Sc2Rh4PbAl (P4/mmm) / HSEsol (remark: without LO-TO splitting) / top zone-centre optical mode: 330 cm⁻¹
D8m pentatungsten trisilicide, biaxial ε∥ = +1.6%, (110) plane / BLYP / calculated E_gap: 0.00 eV [expt.: unstrained W5Si3 (I4/mcm): band gap 0 eV (a metal, no gap)]
TiNiCu4Al2 (Pmmm), biaxial ε∥ = +1%, (010) plane / DFT (PBEsol) / calculated E_gap: 0.00 eV
ZrNiPdSi2 (I-4m2) / DFT (LDA) / mean atomic volume: 14.3 Å³ per atom
YScCu2Te4 (P2/m) / N12 / formation energy from the elements: -0.75 eV per atom
Mg2InSbO6 (R3) / optPBE-vdW (remark: without LO-TO splitting) / top zone-centre optical mode: 648 cm⁻¹
Nb5C4N (R-3m), at p = 5 GPa / AM05 / average DOS within approximately ±0.2 eV of the Fermi level: 0.379 states/eV per atom
Nd2Zr2O7 (neodymium zirconate) (C2/m), at the lattice parameters of Gd2Zr2O7 / hybrid DFT (HSE06) / net magnetic moment μ: 0.55 μB per atom
TiNbN2 (P4/mmm), biaxial ε∥ = +1.6%, (001) plane / DFT (PBEsol) / average DOS within approximately ±0.2 eV of the Fermi level: 0.468 states/eV per atom / avg. Fermi velocity vF: 7.842 10⁵ m/s / mean biaxial stress (tension positive): 11.24 GPa
Cd6TiO8 (Fm-3m), at p = 2 GPa / GW (G0W0 from r2SCAN) / calculated minimum direct band gap: 1.349 eV
Hf4ZrSe5Te5 (P3m1) / rev-vdW-DF2 / formation energy from the elements: -1.08 eV per atom
PCl5 (phosphorus pentachloride) (P2_1/c) / r2SCAN+D3(BJ) / mean atomic volume: 27.9 Å³ per atom
CeNiHg (P-62m) / r2SCAN+rVV10 / mean atomic volume: 20.0 Å³ per atom
C12H10Cl2ZnN2O4 (P-1), +1.5% [100] uniaxial strain / r2SCAN+D3(BJ) / calculated E_gap: 2.71 eV
Ga3AlPSb3 (R3m) / r2SCAN+D4 / average DOS within approximately ±0.2 eV of the Fermi level: 0.032 states/eV per atom
Mg3S2Te (P-3m1) / DFT (r2SCAN) / mass density: 3.611 g/cm3 / mean nearest-neighbor separation: 2.712 angstrom / lattice parameter along the a axis: 3.855 angstrom / lattice parameter c: 18.91 angstrom / mean distance d_avg of the 6 nearest atoms from the Mg site: 2.730 angstrom